First-principles data

When NaCu2PSe4 in I-42m is calculated with hybrid DFT (HSE06), the crystallographic density Dx is 4.538 g/cm³, the avg. NN distance rNN is 2.364 Å, the lattice parameter a is 6.156 Å, the lattice constant c is 9.598 Å and the average distance from Se to its 3 nearest neighbors is 2.385 Å.
When MgLu2SiO6 in R-3 is calculated with DFT (r2SCAN), the crystallographic density Dx is 8.210 g/cm³, the avg. NN distance rNN is 1.889 Å, the lattice parameter a is 5.282 Å, the lattice constant c is 12.52 Å and the average nearest-neighbor distance at the 3-coordinate Lu site is 2.184 Å.
We ran DFT (r2SCAN) on MgCa3O in Pm-3m and found that its crystallographic density Dx is 2.186 g/cm³, its avg. NN distance rNN is 2.685 Å, its lattice parameter a is 4.959 Å and its average nearest-neighbor distance at the 2-coordinate Ca site is 2.480 Å.
We ran r2SCAN+rVV10 on Bi4SnSe7 in P-3m1 and found that its crystallographic density Dx is 7.283 g/cm³, its avg. NN distance rNN is 2.903 Å, its lattice parameter a is 4.157 Å, its lattice constant c is 22.96 Å and its average nearest-neighbor distance at the 6-coordinate Bi site is 2.970 Å. In experiments on Bi4SnSe7 (trigonal), the density is 7.324 g/cm³ (calculated from X-ray cell).
When HfW5Ga2 in P-4m2 is calculated with DFT (r2SCAN), the crystallographic density Dx is 16.15 g/cm³, the avg. NN distance rNN is 2.582 Å, the lattice parameter a is 5.034 Å, the lattice constant c is 5.021 Å and the average first-shell bond length around the W site is 2.633 Å.
We ran DFT (r2SCAN) on SnAg4Mg in F-43m and found that its crystallographic density Dx is 8.130 g/cm³, its avg. NN distance rNN is 2.900 Å, its lattice parameter a is 7.771 Å and its average nearest-neighbor distance at the 6-coordinate Ag site is 2.748 Å.
When CuLiS in P63/mmc is calculated with DFT (r2SCAN), the crystallographic density Dx is 3.841 g/cm³, the avg. NN distance rNN is 2.421 Å, the lattice parameter a is 3.852 Å, the lattice constant c is 6.901 Å and the average nearest-neighbor distance at the 12-coordinate Li site is 2.815 Å.
We ran hybrid DFT (HSE06) on CuNa2AsS4 in I-42m and found that its crystallographic density Dx is 2.804 g/cm³, its avg. NN distance rNN is 2.341 Å, its lattice parameter a is 5.387 Å, its lattice constant c is 12.76 Å and its average nearest-neighbor distance at the 4-coordinate As site is 2.183 Å.
When low-temperature orthorhombic NaCN in Pmmn is calculated with hybrid DFT (HSE06), the crystallographic density Dx is 1.675 g/cm³, the avg. NN distance rNN is 1.609 Å, the lattice parameter a is 3.640 Å, the lattice constant b is 5.497 Å, the lattice constant c is 4.856 Å and the average nearest-neighbor distance at the 8-coordinate Na site is 2.705 Å. When it is measured, a = 3.622, b = 5.447, c = 4.829 Å (5 K, powder diffraction, on the paper's own axes). When NaCN (cubic, Fm-3m) is measured, the density is 1.6 g/cm³.
We ran DFT (r2SCAN) on PbCdF6 in R-3 and found that its crystallographic density Dx is 5.770 g/cm³, its avg. NN distance rNN is 2.095 Å, its lattice parameter a is 5.309 Å, its lattice constant c is 15.34 Å and its average nearest-neighbor distance at the 6-coordinate Cd site is 2.222 Å.
When SnSi11 in Pmm2 is calculated with DFT (r2SCAN), the crystallographic density Dx is 2.799 g/cm³, the avg. NN distance rNN is 2.371 Å, the lattice parameter a is 3.907 Å, the lattice constant b is 11.75 Å, the lattice constant c is 5.527 Å and the average nearest-neighbor distance at the 4-coordinate Sn site is 2.547 Å.
When In3Pd2Cu in P4/mmm is calculated with DFT (r2SCAN), the crystallographic density Dx is 9.984 g/cm³, the avg. NN distance rNN is 2.812 Å, the lattice parameter a is 3.311 Å, the lattice constant c is 9.419 Å and the average nearest-neighbor distance at the 8-coordinate Cu site is 2.799 Å.
We ran DFT (r2SCAN) on GeS2 in Pna21 and found that its crystallographic density Dx is 3.158 g/cm³, its avg. NN distance rNN is 2.220 Å, its lattice parameter a is 6.062 Å, its lattice constant b is 7.955 Å, its lattice constant c is 5.965 Å and its average nearest-neighbor distance at the 4-coordinate Ge site is 2.229 Å. As measured, GeS2 (orthorhombic, Fdd2) has a density of 2.94 g/cm³ (single crystal).
When ordered Hg0.25Mg0.75S0.5Te0.5 in P3m1 is calculated with DFT (r2SCAN), the crystallographic density Dx is 4.332 g/cm³, the avg. NN distance rNN is 2.577 Å, the lattice parameter a is 4.315 Å, the lattice constant c is 14.10 Å and the average nearest-neighbor distance at the 4-coordinate Mg site is 2.631 Å.
We ran DFT (r2SCAN) on BiTlAg2I4Br2 in P1 and found that its crystallographic density Dx is 5.564 g/cm³, its avg. NN distance rNN is 2.856 Å, its lattice parameter a is 7.544 Å, its lattice constant b is 7.630 Å, its lattice constant c is 8.373 Å and its average nearest-neighbor distance at the 6-coordinate Ag site is 3.193 Å.
When Rb2TeF4Br2 in I4/mmm is calculated with DFT (r2SCAN), the crystallographic density Dx is 3.559 g/cm³, the avg. NN distance rNN is 2.387 Å, the lattice parameter a is 7.326 Å, the lattice constant c is 9.290 Å and the average nearest-neighbor distance at the 4-coordinate Te site is 2.063 Å.
When AlB3N3P in R3m is calculated with DFT (r2SCAN), the crystallographic density Dx is 3.217 g/cm³, the avg. NN distance rNN is 1.609 Å, the lattice parameter a is 2.871 Å, the lattice constant c is 28.72 Å and the average nearest-neighbor distance at the 3-coordinate P site is 1.851 Å.
We ran DFT (r2SCAN) on MgCaSe2 in R-3m and found that its crystallographic density Dx is 3.976 g/cm³, its avg. NN distance rNN is 2.815 Å, its lattice parameter a is 4.033 Å, its lattice constant c is 19.77 Å and its average nearest-neighbor distance at the 6-coordinate Se site is 2.855 Å.
We ran DFT (r2SCAN) on ordered GeS0.4Se0.6 in R-3m and found that its crystallographic density Dx is 5.216 g/cm³, its avg. NN distance rNN is 2.758 Å, its lattice parameter a is 3.912 Å, its lattice constant c is 47.87 Å and its average nearest-neighbor distance at the 6-coordinate Ge site is 2.766 Å.
We ran DFT (r2SCAN) on ordered Mg0.2Zn0.8Se in R-3m and found that its crystallographic density Dx is 5.908 g/cm³, its avg. NN distance rNN is 2.667 Å, its lattice parameter a is 3.781 Å, its lattice constant c is 46.35 Å and its average nearest-neighbor distance at the 6-coordinate Se site is 2.675 Å.
When SnMgPAs in I212121 is calculated with DFT (r2SCAN), the crystallographic density Dx is 3.932 g/cm³, the avg. NN distance rNN is 2.557 Å, the lattice parameter a is 5.955 Å, the lattice constant b is 6.027 Å, the lattice constant c is 11.72 Å and the average nearest-neighbor distance at the 4-coordinate Mg site is 2.583 Å.
We ran DFT (r2SCAN) on BaLa2Au in P4mm and found that its crystallographic density Dx is 7.008 g/cm³, its avg. NN distance rNN is 3.384 Å, its lattice parameter a is 3.901 Å, its lattice constant c is 9.531 Å and its average nearest-neighbor distance at the 13-coordinate Au site is 3.564 Å.
We ran hybrid DFT (HSE06) on ordered Sc0.5In0.5N in P4mm and found that its crystallographic density Dx is 6.539 g/cm³, its avg. NN distance rNN is 2.253 Å, its lattice parameter a is 3.228 Å, its lattice constant c is 13.73 Å and its average nearest-neighbor distance at the 6-coordinate In site is 2.295 Å.
When Hf2V2CN3 in Cmmm is calculated with DFT (r2SCAN), the crystallographic density Dx is 10.11 g/cm³, the avg. NN distance rNN is 2.108 Å, the lattice parameter a is 6.195 Å, the lattice constant b is 8.745 Å, the lattice constant c is 3.109 Å and the average nearest-neighbor distance at the 6-coordinate Hf site is 2.193 Å.
We ran DFT (r2SCAN) on GaAlSc in Cmcm and found that its crystallographic density Dx is 4.327 g/cm³, its avg. NN distance rNN is 2.685 Å, its lattice parameter a is 3.943 Å, its lattice constant b is 9.924 Å, its lattice constant c is 5.557 Å and its average nearest-neighbor distance at the 9-coordinate Ga site is 2.771 Å.
We ran DFT (r2SCAN) on HfCaSb2 in R3m and found that its crystallographic density Dx is 6.753 g/cm³, its avg. NN distance rNN is 2.984 Å, its lattice parameter a is 4.201 Å, its lattice constant c is 22.30 Å and its average nearest-neighbor distance at the 6-coordinate Hf site is 2.928 Å.
When LaCuSb in P63/mmc is calculated with DFT (r2SCAN), the crystallographic density Dx is 7.232 g/cm³, the avg. NN distance rNN is 2.818 Å, the lattice parameter a is 4.399 Å, the lattice constant c is 8.883 Å and the average nearest-neighbor distance at the 3-coordinate Cu site is 2.540 Å.
We ran DFT (r2SCAN) on SrCaO2 in P4/nmm (2 + 2 superlattice) and found that its crystallographic density Dx is 4.229 g/cm³, its avg. NN distance rNN is 2.408 Å, its lattice parameter a is 3.546 Å, its lattice constant c is 9.972 Å, its average distance from Sr to its 6 nearest neighbors is 2.536 Å and its average distance from Ca to its 6 nearest neighbors is 2.469 Å.
When Hg2MgSSe2 in Immm is calculated with DFT (r2SCAN), the crystallographic density Dx is 7.716 g/cm³, the lattice parameter a is 3.994 Å, the lattice constant c is 12.14 Å and the average nearest-neighbor distance at the 6-coordinate Hg site is 2.838 Å.
We ran DFT (r2SCAN) on AgScBaS2Te in Cmcm and found that its crystallographic density Dx is 4.967 g/cm³, its avg. NN distance rNN is 2.688 Å, its lattice parameter a is 4.070 Å, its lattice constant b is 14.70 Å, its lattice constant c is 10.77 Å and its average distance from Te to its 4 nearest neighbors is 2.889 Å.
We ran DFT (r2SCAN) on MgZn3O4 in P-43m (-1.5% uniaxial strain along [001]) and found that its crystallographic density Dx is 4.996 g/cm³, its avg. NN distance rNN is 1.966 Å, its shortest O nearest-neighbour distance is 1.959 Å, its largest O–ligand distance in the first coordination shell is 1.978 Å and its average transverse strain is 0.656 %.
We ran DFT (r2SCAN) on ScY3C2Te2 in P3m1 and found that its crystallographic density Dx is 5.733 g/cm³, its avg. NN distance rNN is 2.657 Å, its lattice parameter a is 3.793 Å, its lattice constant c is 13.74 Å and its average nearest-neighbor distance at the 6-coordinate Te site is 3.074 Å.